First-principles data

PBEsol gives ordered Ta0.5Nb0.5As0.25P0.75 (Cm) a formation energy of -0.96 eV per atom.
PBE predicts that zinc-blende Sn0.5Ge0.5 (remark: doubtful: it includes the strain energy of another functional's geometry) has an energy relative to the I-4m2 structure of -137.8 meV/atom.
PET-MAD-S 1.6 (machine-learned potential) predicts that PbHgF3 (R3c) has a volume of 17.4 Å³ per atom.
SCAN predicts that TaRu3 (R-3m) (remark: doubtful: it includes the strain energy of another functional's geometry) has an energy relative to the Pm-3m structure of 1.42 meV/atom.
PBE gives Pd2AuAg (C2/m) (remark: without LO-TO splitting) a highest zone-center phonon frequency of 188 cm⁻¹.
PBE predicts that Li2RhIn (F-43m) has a density of states within about 0.2 eV of the Fermi level of 0.354 states/eV per atom and a mean Fermi velocity of 7.617 10⁵ m/s.
LDA predicts that CoNi4Si10 (I4/m) (P = 5 GPa) has a density of states within about 0.4 eV of the Fermi level of 0.215 states/eV per atom.
PET-MAD-S 1.6 (machine-learned potential) predicts that ordered In0.5Al0.5P0.5As0.5 (Pmm2) has a volume of 24.2 Å³ per atom.
LDA gives TiMoSeS (P3m1) (uniaxially strained by +0.75% along [11-20]) a density of states within about 0.2 eV of the Fermi level of 0.670 states/eV per atom, a mean Fermi velocity of 3.879 10⁵ m/s, an energy relative to the unstrained cell of 0.539 meV/atom and a uniaxial stress, positive in tension of 1.399 GPa.
PBEsol gives delta-tungsten mononitride (P-6m2) (uniaxially strained by +1.2% along [1-100]) a calculated band gap of 0.00 eV.
rev-vdW-DF2 predicts that Ge2SbScTe5 (P3m1) (uniaxially strained by -1% along [1-100]) has a volume of 29.0 Å³ per atom.
PBE predicts that a 2D sheet of nickelous bromide (using the NiCl2 cell parameters) has a lowest optical phonon at the zone centre (negative if imaginary) of 103.2 cm⁻¹.
Measurements on GaSe (hexagonal layered (beta), P63/mmc) at ambient pressure find a highest zone-centre phonon of 306.4 cm⁻¹ (single crystal, Raman scattering). PBE+D3(BJ) gives 2H beta-gallium monoselenide (P = 1 GPa) (remark: without LO-TO splitting) a highest zone-center phonon frequency of 309 cm⁻¹.
Experiment gives TiCo2Ga (Fm-3m) a volume of 12.50 Å³/atom (diffraction). MACE-MPA-0 (machine-learned potential) predicts that TiCo2Ga (P4/mmm) has a volume of 12.4 Å³ per atom.
PBE predicts that CaZrTa2O8 (C2) (-1.5% biaxial strain in the (100) plane, other dimensions held) has a calculated smallest direct gap of 3.655 eV.
LDA predicts that ordered Sn0.25Ge0.75Se (Pm) has a volume of 22.9 Å³ per atom.
When unstrained Si3N4 (P63/m) is measured, the density is 3.21 g/cm³ (ceramic, 298 K, hot-pressed with 1% MgO, buoyancy). When unstrained Si3N4 (β, P63/m) is measured, a = 7.61, c = 2.91 Å. PBE gives beta-trisilicon tetranitride (uniaxially strained by -0.8% along [0001]) a lattice constant a of 7.672 Å, a lattice constant c of 2.902 Å, a density of 3.150 g/cm³, a mean distance to the nearest neighbour of 1.742 Å, a shortest distance from N to its first shell of neighbours of 1.742 Å and a longest distance from N to its first shell of neighbours of 1.747 Å.
r2SCAN gives ordered AlP0.25As0.75 (P-43m) (uniaxially strained by +2% along [001]) a volume of 22.5 Å³ per atom.
PBEsol predicts that a sheet of W3S5Te (+1.5% biaxial strain in its plane) (remark: doubtful) has an electron affinity of 3.60 eV.
PBEsol gives ZrGe2SiO8 (Cmmm) (-1.6% biaxial strain in the (001) plane) an energy relative to the unstrained cell of 6.610 meV/atom and a mean in-plane stress, positive in tension of -6.502 GPa.
r2SCAN gives Sr2TiTaO6 (P4/mmm) a volume of 12.6 Å³ per atom.
PBE predicts that Ga3P2As (P3m1) has a formation energy of -0.40 eV per atom.
MACE-MPA-0 (machine-learned potential) predicts that CsCl-type cobalt monosilicide has a shear modulus (Hill average) of 64.30 GPa, a Young's modulus (Hill average) of 178.4 GPa, an elastic constant C11 of 297.8 GPa, an elastic constant C12 of 246.4 GPa, an elastic constant C44 of 116.7 GPa and a Poisson's ratio (Hill average) of 0.387.
PBE predicts that SrPd2As2 (I4/mmm) has a density of states within about 0.2 eV of the Fermi level of 0.404 states/eV per atom, a Drude plasma energy (mean over directions) of 4.823 eV, a Drude plasma energy (in the basal plane) of 4.243 eV, a Drude plasma energy (along c) of 5.811 eV, a resistivity times mean free path, ρλ (mean over directions) of 14.35 10⁻¹⁶ Ω m² and a resistivity times mean free path, ρλ (in the basal plane) of 17.90 10⁻¹⁶ Ω m².
PBE+D3(BJ) predicts that ordered W0.5Mo0.5Se1.5Te0.5 (Imm2) has a lattice constant a of 3.336 Å, a lattice constant b of 26.11 Å, a lattice constant c of 5.767 Å, a density of 8.518 g/cm³ and a mean distance to the nearest neighbour of 2.564 Å.
PBE+D3(BJ) predicts that CaB2I8 (P-3m1) has a mean electron effective mass of 0.38 electron masses.
Experiment gives Hg (α, rhombohedral, R-3m) a bulk modulus of 38.2 GPa. r2SCAN gives β-quicksilver (remark: doubtful: it relaxed to a cell whose proportions differ from the given one's by over 8%) a bulk modulus of 17 GPa.
SevenNet-0 (machine-learned potential) gives MgZn3O4 (P3m1) (-3% uniaxial strain along [0001]) a volume of 12.2 Å³ per atom.
Experimentally, Ge0.25Si0.75 (diamond-type random alloy, Fd-3m) has a highest zone-centre phonon of 502 cm⁻¹ (film, 300 K, Raman scattering). GFN1-xTB (tight binding) gives ordered Ge0.25Si0.75 (R3m) (P = 2 GPa) (remark: without LO-TO splitting) a highest zone-center phonon frequency of 462 cm⁻¹.
r²SCAN+rVV10 gives lithium magnesium borate (C2/c) a mean electron effective mass of 0.53 electron masses.
In experiments on unstrained TaP (I41md), the band gap is 0 eV (metallic, no gap). PBEsol predicts that tantalum monophosphide (I41md) (uniaxially strained by -1.5% along [100]) has a calculated band gap of 0.00 eV.
As measured, unstrained TaS2 (Fmm2) has a volume of 35.06 Å³/atom (diffraction). LDA gives 1T-tantalum disulphide (P-3m1) (uniaxially strained by +0.5% along [1-100]) a volume of 17.8 Å³ per atom.